When Zn7S5SeTe (space group R3m, #160) (+1% [0001] uniaxial strain) is calculated with PET-MAD-S 1.6 (machine-learned potential), the V/N is 21 Å3/atom.
We ran PBEsol on MgCdS2 (space group P-4m2, #115) and found that its V/N is 24 Å3/atom.
When Ta7V (space group Pmmm, #47) (+1.6% (100) biaxial strain) is calculated with PBEsol, the V/N is 17 Å3/atom.
When Co6HfTiNbSi6 (space group Fmm2, #42) is calculated with r²SCAN, the V/N is 13 Å3/atom.
We ran GFN1-xTB (tight binding) on V3MoC4 (space group P4/mmm, #123) and found that its V/N is 9 Å3/atom.
We ran PBEsol on NiCN2 (space group Cmcm, #63) and found that its V/N is 9 Å3/atom. In the lab, NiCN2 (P63/mmc) shows a volume of 9.98 Å³/atom (293 K, diffraction).
When YbLa2O4I (space group P4/mmm, #123) (+1% (001) biaxial strain) is calculated with PBEsol, the V/N is 19 Å3/atom.
We ran r²SCAN on CaLaAlSn (space group Amm2) and found that its V/N is 30 Å3/atom.
We ran HSE06+D3 on C10H10Cl2HgN6O2 (space group P-1) and found that its V/N is 11 Å3/atom. In experiments on C10H10Cl2HgN6O2 (P-1), the volume is 11.54 Å³/atom (298 K, diffraction).
When SrMgAg5 (space group I-4m2, #119) (+0.5% (001) biaxial strain) is calculated with HSE06, the V/N is 21 Å3/atom.
We ran PBEsol on Cu2SO3 (space group P2_1/c, #14) (+0.8% (010) biaxial strain) and found that its V/N is 11 Å3/atom.
We ran PBEsol on BaAl2HfO6 (space group R-3, #148) and found that its V/N is 14 Å3/atom.